{"compound": "Co2NiB", "space_group": "Pnma", "method": "r2SCAN", "volume [Å3/atom]": 9}
{"compound": "B2 CsI", "expt.": "volume = 47.62 Å³/atom (diffraction)", "method": "r2SCAN+rVV10", "volume [Å3/atom]": 47}
{"compound": "MgY5", "space_group": "No. 155", "method": "r2SCAN", "volume [Å3/atom]": 32}
{"compound": "NaMnGe", "space_group": "P4/nmm", "method": "r2SCAN", "volume [Å3/atom]": 22}
{"compound": "BaCl2CsI", "space_group": "No. 62", "method": "PBE", "volume [Å3/atom]": 42}
{"compound": "BaSrYNbO6", "space_group": "F-43m", "method": "r2SCAN", "volume [Å3/atom]": 15}
{"compound": "BaN2Si", "space_group": "No. 122", "expt.": "BaN2Si (Cmce): volume = 15.09 Å³/atom (150 K, diffraction)", "method": "r2SCAN", "volume [Å3/atom]": 14}
{"compound": "BaGa2Ni2", "space_group": "No. 63", "method": "r2SCAN", "volume [Å3/atom]": 21}